## Be3ZnO4 (Amm2)
DFT-PBE results
lowest optical phonon at the zone centre (negative if imaginary): 109.7 cm⁻¹
mean electronic relative permittivity: 3.331

## Ba2SrTiMoO8 (R3m)
DFT-PBE results
remark: doubtful
hole mass (harmonic mean over directions): 1.549 m_e

## ScSbSeTe2 (R3m), two-dimensional (2D) nanosheet, 1 layer
PBE+D3(BJ) results
remark: doubtful
electron affinity: 3.27 eV

## (001)-oriented alpha-cristobalite silicon(IV) oxide surface (P41212), 7.0 Å film
HSE06@PBE results
computed smallest direct gap: 5.441 eV
measured: bulk SiO2 (P42/mnm): optical gap 8.75 eV (single crystal, 290 K, optical absorption threshold)

## HgTe (F-43m), (110) surface, 11.8 Å film
DFT-PBEsol results
remark: doubtful: it includes the strain energy of another functional's geometry
surface energy: 0.19 J/m²

## copper monoiodide (P3m1), two-dimensional (2D) nanosheet, 2 layers
DFT (LDA) results
hole mass (harmonic mean over directions): 0.430 m_e

## TaMoSTe3 (P3m1), Bi substituting for Te (site 3 of 3), 16.7% Bi
DFT (LDA) results
remark: doubtful: the average over energy may be far from the value at the Fermi level itself, and can even change the other way
density of states within about 0.4 eV of the Fermi level: 0.627 states/eV per atom

## (010)-oriented TaNbAl6 surface (C2/m), 5.8 Å film
DFT (r2SCAN) results
work function: 4.44 eV

## RbAu4In2 (I4/mcm), Au_{In}[0], 28-atom cell
DFT (r2SCAN) results
density of states within about 0.4 eV of the Fermi level: 0.288 states/eV per atom

## (100)-oriented lithium tetraselenophosphate surface (I-42m), 8.9 Å film
hybrid DFT (HSE06) results
ionization energy: 6.04 eV

## LiH2N (P42/ncm), Mn_{Li}, 12.5% Mn
DFT-PBE results
remark: doubtful: the moment doesn't fit the electron count, so bands are partly filled on this k-mesh
net spin moment of the cell: 4.13 μB
largest spin moment on one atom: 3.731 μB

## (010)-oriented HfMoSi surface (Pnma), 5.2 Å film
MACE-MPA-0 (machine-learned potential) results
surface energy: 2.56 J/m²

## tetragonal silicon(IV) sulfide (I-42d), As_{S}, 6.25% As
HSE06@PBE results
net spin moment of the cell: 1 μB
largest spin moment on one atom: 0.297 μB

## CaCu5 (P6/mmm)
revPBE results
remark: doubtful: it includes the strain energy of another functional's geometry
formation energy: -0.09 eV per atom

## MgZnO2 (Cm), (010) surface, 6.6 Å film
PET-MAD-S 1.6 (machine-learned potential) results
surface energy: 1.35 J/m²

## Hf3Zr2TiN6 (P2/m)
PET-OMat-S (machine-learned potential) results
transverse speed of sound in a polycrystal: 3.644 km/s
elastic Debye temperature: 533.9 K